DFT results

Formula & Space group & Theory & Result & experiment \\
\hline
Zr2Ti3Al & P-62c & r2SCAN & CIELAB lightness 80; CIELAB red-green coordinate a* -1; CIELAB b* (+ yellow, − blue) 1; CIELAB chroma C* 1 & - \\
magnesium potassium phosphate (KMgPO$_{4}$) & P2$_{1}$/c, no. 14 & HSE06 & calculated direct band gap 6.55 eV; calculated E$_{g}$ (with SOC) 6.50 eV & - \\
Ag$_{3}$Au$_{2}$In & C2/c, no. 15 & r2SCAN & nearest-neighbour Ag–Ag distance 2.70 Å; closest Ag–In contact distance 2.73 Å; nearest-neighbour Au–Au distance 2.83 Å & - \\
Ca$_{5}$In$_{2}$Si$_{2}$ & Cmce, no. 64 & r2SCAN & number of 5s electrons per indium atom in filled states 1.6; E$_{F}$-referenced center of mass of the occupied In 5s partial DOS -5.01 eV; number of 5p electrons per indium atom in filled states 2.7; E$_{F}$-referenced center of mass of the occupied In 5p partial DOS -0.97 eV; number of 3p electrons per silicon atom in filled states 4.0; E$_{F}$-referenced center of mass of the occupied Si 3p partial DOS -1.61 eV & - \\
K2SrTa2O7 & I4/mmm & r²SCAN shifted to the HSE06 gap & refractive index in the long-wavelength limit 1.93; high-frequency dielectric constant 3.74; refractive index at 589 nm 1.97; double refraction at long wavelengths 0.052; Δn(589 nm) 0.052; Abbe number 33 & - \\
Na2TiO2S & C2/c & r²SCAN + SOC & r²SCAN energy gap with spin-orbit interaction 3.01 eV & - \\
Ni5Zn2Al & I4/mmm & r2SCAN & formation enthalpy -0.3 eV atom⁻¹ & - \\
SrAg$_{2}$Ga$_{6}$ & Immm, no. 71 & r2SCAN & imaginary part of the interband dielectric function at 0.5 eV 35; imaginary part of the interband dielectric function at 0.75 eV 32; imaginary part of the interband dielectric function at 1 eV 28; imaginary part of the interband dielectric function at 1.25 eV 23; imaginary part of the interband dielectric function at 1.5 eV 25; imaginary part of the interband dielectric function at 2 eV 31 & - \\
Ba$_{4}$MgU$_{3}$O$_{12}$ & C2/m, no. 12 & r²SCAN+U & number of 5p electrons per barium atom in filled states 5.9; DOS-weighted average of E − E$_{VBM}$ over occupied Ba 5p states -13.61 eV; number of 6d electrons per uranium atom in filled states 1.6; DOS-weighted average of E − E$_{VBM}$ over occupied U 6d states -5.46 eV; number of 5f electrons per uranium atom in filled states 2.7; DOS-weighted average of E − E$_{VBM}$ over occupied U 5f states -2.66 eV & - \\
Mg$_{2}$Pt$_{3}$In$_{2}$ & R$\bar{3}$m, no. 166 & r2SCAN & R(450 nm) 50 %; R(550 nm) 60 %; R(633 nm) 65 %; R(650 nm) 67 % & - \\
LaGa$_{2}$Br$_{5}$ & C2/c, no. 15 & r²SCAN + SOC & VB spin splitting 0.00 meV; valence-band linear Rashba/Dresselhaus spin-splitting coefficient 0.00 eV Å; spin-orbit-induced spin splitting in the conduction band 0.00 meV; spin-splitting parameter α of the conduction band 0.00 eV Å & - \\
PtZn$_{8}$ & I4/mmm, no. 139 & r2SCAN & elastic shear modulus 32.7 GPa; elastic modulus 89.5 GPa; negative ratio of transverse to axial strain 0.37; theoretical density 9.47 g/cm3; incompressibility K 114 GPa; universal anisotropy 0.04 & - \\
C$_{12}$H$_{13}$ClN$_{2}$O & Pmn2$_{1}$, no. 31 & r²SCAN+rVV10 & cell volume per atom 10 Å^3/atom & - \\
Nb14FeIr & P4/mmm & r2SCAN & mean Bader basin volume V$_{Bader}$ of Nb 16.9 Å^3; mean Bader basin volume V$_{Bader}$ of Fe 16.1 Å^3; mean Bader basin volume V$_{Bader}$ of Ir 23.0 Å^3 & - \\
CaFe$_{2}$Si$_{2}$B & P4/mmm, no. 123 & r2SCAN & mean combined spin moment of each Fe atom and the polarization it induces 1.64 Bohr magnetons & - \\
Hf$_{3}$MnCo$_{2}$ & P4/mmm, no. 123 & r2SCAN & mean Bader basin volume V$_{Bader}$ of Hf 14.1 Å^3; mean Bader basin volume V$_{Bader}$ of Mn 17.0 Å^3; mean Bader basin volume V$_{Bader}$ of Co 17.5 Å^3 & - \\
HfPd$_{14}$Cu & P4/mmm, no. 123 & r2SCAN & ħω_p (intraband, unscreened) 4.59 eV; lowest principal unscreened plasma frequency 4.01 eV; energy of the lowest-lying plasmon 8.25 eV; localized surface plasmon resonance quality factor −ε$_{1}$/ε$_{2}$ at 633 nm 0.68; total solar absorptance of an opaque surface 31 %; visible transmittance T$_{vis}$ at a film thickness of 10 nm 25 % & - \\
TiPd$_{6}$In & P4/mmm, no. 123 & r2SCAN & C$_{11}$ 230 GPa; C$_{12}$ 156 GPa; C$_{13}$ 145 GPa; C$_{33}$ 229 GPa; C$_{44}$ 89.8 GPa; C$_{66}$ 96.0 GPa & - \\
Cr$_{2}$Se$_{2}$ICl & Pmm2, no. 25 & r²SCAN+rVV10 & in-plane hole effective mass 0.32 mₑ; m$_{h}$* (DOS) 0.68 mₑ; effective DOS N$_{v}$ (T = 300 K) 1.4e+19 cm^-3; spacing between the uppermost valence band and the next one of like spin 0.00 eV; separation of the valence-band edges of the two spin channels 0.06 eV & - \\
Rb$_{2}$NiO$_{2}$ & I4/mmm, no. 139 & r²SCAN+U & cell volume per atom 23 Å^3/atom & volume 22.82 Å³/atom (diffraction) \\
Sr3Ag2Si4 & C2/m & r2SCAN & product of resistivity and electron mean free path along the least favourable axis 70.4 ×10⁻¹⁶ Ω m² & - \\
CaLa$_{12}$Co$_{6}$ & Im$\bar{3}$, no. 204 & r2SCAN & mean sphere-integrated spin moment per Co atom 0.82 Bohr magnetons & - \\
MgZr$_{5}$In$_{6}$ & C2/m, no. 12 & r2SCAN & C$_{46}$ -15.0 GPa & - \\
Sc$_{4}$Pd$_{15}$In & P4/mmm, no. 123 & r2SCAN & imaginary part of the interband dielectric function at 0.5 eV 62; imaginary part of the interband dielectric function at 0.75 eV 21; imaginary part of the interband dielectric function at 1 eV 12; imaginary part of the interband dielectric function at 1.25 eV 12; imaginary part of the interband dielectric function at 1.5 eV 15; imaginary part of the interband dielectric function at 2 eV 25 & - \\